DFT results

We ran GGA-PBE on AsO4V (#63) and found that its density is 4.335 g/cm^3, its mean nearest-neighbour distance is 1.767 Å, its a is 5.507 Å, its b is 8.183 Å, its c-axis length is 6.455 Å and its average distance from As to its 4 nearest neighbors is 1.738 Å.
We ran DFT-LDA on a (11-20)-oriented film of NNb (thickness of about 9 Å, with substitution of the outermost Nb by Al) and found that its vacuum work function is 3.78 eV.
We ran r²SCAN on nitrogen substituting for oxygen (3-fold site) in monoclinic BaBiO3 (#12) (8.33% N substitution) and found that its average DOS within approximately ±0.4 eV of the Fermi level is 0.107 states/eV per atom.
We ran GGA-PBEsol on neutral copper in an interstitial position in ordered Ge2.5Si0.5N4 (#82) (28-atom cell, chemical potentials of the pure elements) and found that its formation enthalpy is 5.70 eV.
We ran r²SCAN on ordered Sn3Si6.5Ge10.5Al (#8) (dopants close together) and found that its calculated ε(lowest unoccupied) − ε(highest occupied) is 0.000 eV.
When Hf substituting for Zr in ZrN (P63/mmc) (12.5% Hf) is calculated with r²SCAN, the average DOS within approximately ±0.4 eV of the Fermi level is 0.257 states/eV per atom.
In experiments on CrTe (P63/mmc), the volume is 21.31 Å³/atom (diffraction). When NiAs-type CrTe (#194) is calculated with GGA-PBEsol, the mean atomic volume is 20.9 Å3/atom.
When In2GaAlN4 (Pm) is calculated with PET-OMAD-S (machine-learned potential), the Γ-point frequency of the computational cell's topmost phonon branch is 677.3 cm^-1 and the mixing energy relative to Ga3AlN4 and In3AlN4 in the Pm structure is -2.480 meV atom⁻¹.
We ran r²SCAN on Ga substituting for Si (site 1 of 8) in Si8C7Ge (Pm) (1 in 16) and found that its ΔE_sub is -0.37 eV.
As measured, SSeW (alloy, P63/mmc) has an optical gap of 1.77 eV (1 layer, micro-photoluminescence peak). We ran DFT-LDA on SSeW (#160) and found that its calculated smallest valence-to-conduction band gap at the same k-point is 1.866 eV.
When the (10-10) NiPd surface (#166) (5.4 Å slab) is calculated with GGA-PBE, the vacuum work function is 4.78 eV.
When In3NP2 (#6) is calculated with GGA-PBEsol, the mean atomic volume is 21.6 Å3/atom.